| formula | symmetry | case | functional | calculated E_gap [eV] | experimental value |
|---|---|---|---|---|---|
| ScAu5 | P-62m | - | HSE06 | 0.00 | - |
| WOCl4 | I4 | +0.5% biaxial strain in the (001) plane | HSEsol | 2.86 | - |
| As2Ba3O8 | R-3m | - | DD-r2SCANH+SOC | 7.99 | - |
| AsLa2NbO8 | I-4m2 | - | HSE06 | 6.01 | - |
| BeCN2 | I-4m2 | -2% uniaxial strain along [001] | r2SCAN | 4.19 | - |
| AlAs2Ga2N | Imm2 | - | HSE06 | 0.40 | - |
| Li2SSe2Si | Cc | - | HSE06 | 3.81 | - |
| GePd2SiTi2 | R3m | +2.4% biaxial strain in the (0001) plane, other dimensions held | HSEsol | 0.88 | - |
| Na3PSe4 | Pmn21 | - | HSE06 | 2.94 | - |
| monoclinic Ga2S3 | Cc | +1.2% biaxial strain in the (001) plane | r2SCAN | 2.31 | unstrained Ga2S3 (Cc): band gap 2.8 eV |
| 3R-AgAlO2 | - | +0.8% biaxial strain in the (0001) plane | r2SCAN0 | 3.88 | unstrained AgAlO2 (3-layer polytype, R-3m): band gap 3.2 eV (powder, diffuse reflectance) |
| AlF4In | C2/c | - | DD-RSH-CAM | 4.13 | - |
| KGaTe2 | I-42d | - | r2SCAN | 1.82 | - |
| coesite (SiO2) | C2/c | -0.5% biaxial strain in the (010) plane | vdW-DF3-opt1 | 5.67 | unstrained SiO2 (amorphous, fused silica): band gap 8.7 eV |
| LiPRhY | F-43m | - | r2SCAN50 | 2.27 | - |
| Ru3TaTiW | P3m1 | - | HSE06 | 0.00 | - |